## INaO6Pt (P312)
r²SCAN results
calculated band-gap energy: 2.49 eV

## Lu2SeSn (R-3m)
r²SCAN results
electronic density of states near the Fermi level (within about 0.2 eV): 0.254 states/eV per atom
average vF: 5.448 10⁵ m/s
G_Hill: 36.02 GPa
VRH Young's modulus: 90.68 GPa
elastic stiffness constant C11: 95.97 GPa
elastic stiffness constant C12: 39.64 GPa

## CoKO2 (P4/nmm), -1% biaxial strain in the (001) plane
HSE results
remark: not the ground state
highest spin magnetic moment among all atomic sites: 2.930 Bohr magnetons
strain energy Es: 1.723 meV/atom
average in-plane stress (tensile positive): -1.932 GPa

## Hg4Br5ClI2 (Fmm2)
r2SCAN+D3(BJ) results
crystal density: 6.029 g/cm³
mean nearest-neighbor separation: 2.652 Å
a-axis lattice constant: 8.448 Å
lattice parameter b: 8.657 Å
unit cell dimension c: 22.46 Å
average distance between Br and its 2 nearest neighbours: 2.656 Å

## FMgO (C2/m)
r2SCAN+D3(BJ) results
static dielectric constant: 7.7

## Br3Cu2IK6 (C2)
GGA-PBEsol results
electron effective mass: 0.86 m_0

## strontium thioaluminate (SrAl2S4) (I422)
r²SCAN results
cell volume per atom: 23.6 Å³ per atom

## plutonium(III) chloride (PuCl3) (P63/m), +1.5% biaxial strain in the (0001) plane
GGA-PBEsol results
remark: without LO-TO splitting
highest Γ-point phonon frequency: 234 cm⁻¹

## Ge2SiSn2 (Cm)
r²SCAN results
polycrystalline transverse sound velocity: 2.804 km s⁻¹
θD from the mean sound velocity: 309.0 K

## AlAs4Ga6P3 (R3m)
GGA-PBEsol results
polycrystalline transverse sound velocity: 3.169 km s⁻¹
θD from the mean sound velocity: 376.1 K

## Ba2C4CaCdO12 (Pm)
GGA-PBEsol results
lowest ω_opt(Γ) (< 0 if imaginary): 28.52 cm⁻¹
mean electronic dielectric constant ε∞: 3.050
mean long-wavelength refractive index: 1.746

## AgCu7 (Fm-3m)
EAM (force field) results
remark: without LO-TO splitting
highest Γ-point phonon frequency: 263 cm⁻¹

## GaAl3N2P2 (Pm)
GW (G0W0@HSE06) results
calculated lowest direct band-gap energy E_dir: 2.212 eV

## InNbTa (I4mm)
GGA-PBEsol results
elastic stiffness constant C13: 102.8 GPa
elastic stiffness constant C33: 207.4 GPa
elastic stiffness constant C44: 105.7 GPa
direction-averaged Drude plasma frequency: 4.072 eV
free-carrier plasma energy in the ab plane: 4.700 eV
direction-averaged ρλ: 12.61 10⁻¹⁶ Ω m²

## B2InN2P (P3m1)
r2SCAN+D3(BJ) results
cell volume per atom: 12.3 Å³ per atom

## Ir2Mo5Ti (P-4m2)
vdW-DF results
electronic density of states near the Fermi level (within about 0.2 eV): 1.039 states/eV per atom

## PbO2 (Pnnm), at 3 GPa
r²SCAN results
lowest ω_opt(Γ) (< 0 if imaginary): 58.01 cm⁻¹

## MnP-type tungsten monophosphide (Pnma)
AM05 results
calculated band-gap energy: 0.00 eV
lab value: band gap 0 eV (a metal, no gap)

## La2PtCuGe2 (P-6m2)
HISS+SOC results
cell volume per atom: 22.7 Å³ per atom

## Mo2NbO6Ti (R3)
SOGGA results
calculated band-gap energy: 0.00 eV

## KLiTe2Zn (P3m1)
GGA-PBEsol results
θD from the mean sound velocity: 201.8 K

## Fe2MnPt (I4/mmm)
PBEsol+SOC results
remark: not the ground state
magnetic moment per atom: 2.15 Bohr magnetons per atom

## Cs3FH2 (P-3m1)
r²SCAN results
lowest ω_opt(Γ) (< 0 if imaginary): 34.60 cm⁻¹
mean electronic dielectric constant ε∞: 2.660
mean long-wavelength refractive index: 1.631
ne − no: 0.000

## Hg2MgSe4Zn (P-42m)
HSE results
electron effective mass: 0.10 m_0

## RbCsZn2As2 (P-3m1)
PBE0 results
calculated lowest direct band-gap energy E_dir: 1.651 eV

## Al3BCr8 (P422)
DFT-LDA results
formation energy per atom: 0.20 eV/atom

## ilmenite-type MgGeO3 (R-3), -3% uniaxial strain along [0001]
mBEEF results
remark: doubtful: the differences between the cells may be largely numerical noise or rounding
calculated band-gap energy: 4.94 eV
lab value: unstrained MgGeO3 (Pbca): optical gap 5.68 eV (polycrystal, 295 K, diffuse reflectance)

## GaAl3N4 (P-43m), +0.75% biaxial strain in the (111) plane
PBEsol on HSE06 bands+SOC results
directionally averaged electron mobility at 300 K: 455.4 cm²/(V s)
electron mobility μn (avg. in strained plane, T = 300 K): 465.0 cm²/(V s)
μe at 300 K (⊥ strained plane): 436.2 cm²/(V s)
average hole mobility in the strained plane at 300 K: 17.86 cm²/(V s)
lab value: Al0.75Ga0.25N (alloy, P63mc): electron mobility 26 cm²/(V s) (film, 5.6e+18 carriers per cm³, n-type, Si-doped)

## Ca3GaO (Pm-3m), +1.6% biaxial strain in the (001) plane
MACE-MPA-0 (machine-learned potential) results
strain energy Es: 2.508 meV/atom
average in-plane stress (tensile positive): 1.118 GPa

## Rb2TeO2F4 (I4/m)
GGA-PBEsol results
static dielectric constant: 5.6

## BaSnTe (P-6m2)
PET-OMat-S (machine-learned potential) results
elastic stiffness constant C44: 10.37 GPa
Voigt-Reuss-Hill Poisson ratio ν_VRH: 0.370
speed of sound (longitudinal, polycrystalline): 2.575 km s⁻¹
polycrystalline transverse sound velocity: 1.169 km s⁻¹
θD from the mean sound velocity: 117.9 K

## Cs2Li2Se4Zr (C222)
PET-OMAD-S (machine-learned potential) results
formation energy per atom: -1.32 eV/atom